A freestanding sheet of Mo1 Re1 S4 (+1% uniaxial strain in its plane, at right angles to a shortest lattice vector) was studied in PET-OMAD-S (machine-learned potential), where its ΔE vs. the undeformed cell equals 0.879 meV per atom and its 2D uniaxial stress σ (positive in tension) equals 0.994 N/m. Within PET-OMat-S (machine-learned potential), Mg3ZnSe4 (space group P-43m) is found to have a polycrystalline longitudinal elastic wave velocity vl of 4.463 km/s, a transverse sound velocity vt of the polycrystalline aggregate of 2.268 km/s and a ΘD (elastic) of 255.0 K. tetragonal Ba1 O6 Sr1 Ti2 (space group P4/mmm) (at 3 GPa) was studied in DFT (PBE), where its unit cell dimension a equals 5.610 angstrom, its unit-cell edge length c equals 3.960 angstrom, its mass per unit volume equals 5.551 g/cm3 and its mean NN distance equals 2.144 angstrom. Within DFT (PBE), cubic Fe1 La1 O3 (space group Pm-3m) is found to have a magnetic moment of 0.60 μB/atom. In the lab, Fe1 La1 O3 (orthorhombic perovskite, Pnma) shows a saturation moment per atom of 0.0088 μB (single crystal, in a saturating field, weak ferromagnetic moment of canted antiferromagnet, bulk). cubic Ag3 C1 Hf1 (space group Pm-3m) was studied in DFT-LDA (remark: without LO-TO splitting), where its highest-frequency Γ mode without LO–TO splitting equals 481 1/cm. Within DFT (PBEsol), B2 AuMg is found to have a mean atomic volume of 17.3 Å^3/atom. In experiments on it, the volume is 17.31 Å³/atom (diffraction). Bi-2212 (Bi2Sr2CaCu2O8) (space group I4/mmm) was studied in r2SCAN meta-GGA (remark: doubtful: it includes the strain energy of another functional's geometry), where its heat of formation equals -1.82 eV per atom. alpha2-Ti3Ga was studied in DFT (PBEsol), where its softest optical mode frequency at q = 0 (negative if unstable) equals 131.8 1/cm. Within PET-OMat-S (machine-learned potential), W2B (space group I4/mcm) is found to have a mean atomic volume of 12.4 Å^3/atom. In the lab, W2B (I4/mcm) shows a volume of 12.26 Å³/atom (diffraction). monoclinic Au5 In3 Se4 (space group C2/m) was studied in MACE-MPA-0 (machine-learned potential) (remark: without LO-TO splitting), where its highest-frequency Γ mode without LO–TO splitting equals 228 1/cm. Within DFT (PBE), orthorhombic Ge1 N4 Si2 (space group Imma) (+1.6% biaxial strain in the (001) plane) is found to have a mean atomic volume of 9.2 Å^3/atom. tetragonal ZrO2 was studied in GW (G₀W₀@PBE), where its calculated E_gap equals 5.49 eV. Experimentally, ZrO2 (P42/nmc) has a band gap of 5.8 eV (tetragonal).